First-principles data

the (211) Fe3Sn surface (Pm-3m) was studied in r2SCAN, where its work function equals 4.29 eV. Within r2SCAN, C11b NbSi2 is found to have a volume of 14.7 Å³ per atom. When NbSi2 (P6222) is measured, the volume is 14.60 Å³/atom (diffraction). TiGe2O6 (P42/mnm) (temperature: 300) was studied in r2SCAN, where its lattice thermal conductivity in its best direction at 300 K by the Boltzmann equation in r2SCAN equals 20.24 W/(m K), its mean lattice thermal conductivity with one isotope of each element at 300 K by the Boltzmann equation in r2SCAN equals 17.83 W/(m K), its share of the heat-carrying phonons' scattering that is by four-phonon collisions at 300 K by the Boltzmann equation in r2SCAN equals 3.8 %, its free path beyond which half of the heat is carried at 300 K by the Boltzmann equation in r2SCAN equals 48.8 nm, its lattice thermal conductivity along a at 300 K by the Boltzmann equation in r2SCAN equals 15.95 W/(m K) and its lattice thermal conductivity along b at 300 K by the Boltzmann equation in r2SCAN equals 15.95 W/(m K). Si2Te3 (P1) (temperature: 600, bands: hse06, carriers: electrons, doping: 19) was studied in AMSET without the carriers' screening of phonons (r²SCAN's bands fitted to HSE06's, with spin-orbit coupling), where its Seebeck coefficient with 10¹⁹ electrons per cm³ at 600 K by AMSET equals -488 μV/K, its peak power factor with electrons at 600 K by AMSET equals 3.9 μW/(cm K²), its peak power factor with electrons at 600 K by AMSET along the best axis equals 5.7 μW/(cm K²), its ratio of the best axis's peak power factor with electrons at 600 K by AMSET to the worst axis's at that doping equals 2.5 and its peak figure of merit with electrons at 600 K for an assumed lattice equals 0.22. Within HSE06+D3, ZnAlNOF6 (P3) is found to have a magnetic moment of 0.00 μB per atom. KDyTe2 (R-3m) was studied in r²SCAN+rVV10, where its volume equals 34.8 Å³ per atom. MnCmO3 (Pnma) was studied in r2SCAN, where its volume equals 11.9 Å³ per atom. CuZnS2 (I-42d) was studied in r2SCAN, where its contrast of the reflectance between polarisations at 633 nm equals 2 points, its mean ε2 of the transitions between bands from 800 to 2500 nm equals 10.1, its mean absorption of a small sphere in water from 700 to 1350 nm equals 37.7 μm² per μm³ and its mean absorption of a small sphere in water from 400 to 700 nm equals 10.1 μm² per μm³. Within r2SCAN, Fe2CoRh (P4/mmm) is found to have a volume of 12.5 Å³ per atom. Within r2SCAN, Na2GeS3 (P21/c) is found to have a density-of-states mass of the electrons of 0.67 mₑ, a density-of-states mass of the holes of 1.29 mₑ, an electrons' least distance to the next band, among the states near their edge of 0.07 eV, an electron mass in the lightest direction of 0.67 mₑ, an electron mass in the heaviest direction of 0.86 mₑ and a distance from the electrons' edge to the other spin's of 0.00 eV. NaAuO2 (Cmcm) was studied in HSE06, where its calculated least direct gap equals 3.31 eV. Within r2SCAN, SrHfTi2O7 (I-4m2) is found to have a volume of 12.2 Å³ per atom. Within r²SCANh, CdSb2 (P41212) is found to have a calculated least direct gap of 1.27 eV, a calculated band gap with spin-orbit coupling of 1.20 eV, a density of 5.51 g/cm³ and an energy above competing phases of -11 meV/atom. Within r²SCAN+rVV10, the (310) surface of Cs2AuH2I (P4/mmm) is found to have a surface energy of 0.29 J/m². Rb3Na2Hg9 (Immm) was studied in r2SCAN, where its density equals 7.97 g/cm³, its energy above competing phases equals 18 meV/atom, its cohesive energy equals 0.88 eV/atom and its states at Fermi level equals 0.44 per eV per atom. Within HSE06, Ca3Ga4O9 (Cmm2) is found to have a calculated least direct gap of 4.43 eV.